DFT results

monoclinic V$_{2}$O$_{5}$H$_{2}$ in C2/m; HSE06; theoretical band gap 2.22 eV; vs expt.: V2O5H2 (C2/m): optical gap 1.2 eV (nanostructure, absorption onset from reflectance)
monoclinic VI$_{2}$Br in C2/m; HSE06; theoretical band gap 1.41 eV
monoclinic In$_{4}$Bi$_{2}$S$_{9}$ in P2$_{1}$/m; DD-RSH-CAM with spin-orbit coupling; theoretical band gap 2.37 eV
tetragonal Be$_{3}$ZnTe$_{4}$ in I-42m; HSE06; theoretical band gap 2.75 eV
tetragonal In$_{2}$GeSe in I-42d; r2SCANh; theoretical band gap 0.61 eV
1T-HfSe$_{2}$ in P-3m1; evGW0; theoretical band gap 1.59 eV; vs expt.: band gap 1.1 eV
tetragonal MnYSi in P4/nmm, non-spin-polarized; r2SCAN+rVV10; theoretical band gap 0.00 eV
monoclinic LiSbF$_{4}$ in P2$_{1}$/c; G0W0 with spin-orbit coupling; theoretical band gap 8.46 eV
orthorhombic GaBi$_{3}$O$_{6}$ in Cmc2$_{1}$; HSE06; theoretical band gap 3.69 eV
orthorhombic GaSbO$_{4}$ in Cmmm; LDA; theoretical band gap 1.29 eV
orthorhombic Ti$_{2}$ZrPb$_{3}$O$_{9}$ in Pmm2; HSE06; theoretical band gap 3.39 eV
hexagonal SnKAs in P6$_{3}$mc; HSE06; theoretical band gap 0.85 eV; vs expt.: band gap 0.65 eV (powder, diffuse reflectance)
KCdAs in P63/mmc; r2SCAN; theoretical band gap 0.21 eV
chalcopyrite ZnSiAs$_{2}$ in I-42d; HSE06; theoretical band gap 1.75 eV; vs expt.: band gap 1.7 eV
rhombohedral PdBa$_{4}$O$_{6}$ in R-3c; HSE06; theoretical band gap 2.90 eV
monoclinic Rb$_{4}$LuBiI$_{10}$O$_{30}$ in C2; r2SCANh; theoretical band gap 4.38 eV
orthorhombic InCo$_{2}$Gd$_{2}$ in Cmmm; r2SCAN; theoretical band gap 0.00 eV
KCdGeAs2 in P-1, #2; DD-r2SCANH with spin-orbit coupling; theoretical band gap 1.48 eV
Nd2Be2SiO7 in P-421m; DD-r2SCANH (remark: 4f levels left out); theoretical band gap 8.11 eV
tetragonal CoBi$_{31}$O$_{32}$Se$_{16}$ in P4mm; HSE06; theoretical band gap 0.00 eV
orthorhombic MnNdO$_{3}$ in Pnma; HSE06 (remark: 4f levels left out); theoretical band gap 2.88 eV
rhombohedral Sc$_{16}$Pt$_{15}$GeO$_{56}$ in R-3m; r2SCAN; theoretical band gap 2.21 eV
monoclinic WV$_{47}$N$_{24}$ in Cm; r2SCAN; theoretical band gap 0.00 eV
monoclinic PbHf$_{7}$C$_{16}$N$_{32}$ in C2; r2SCANh; theoretical band gap 2.38 eV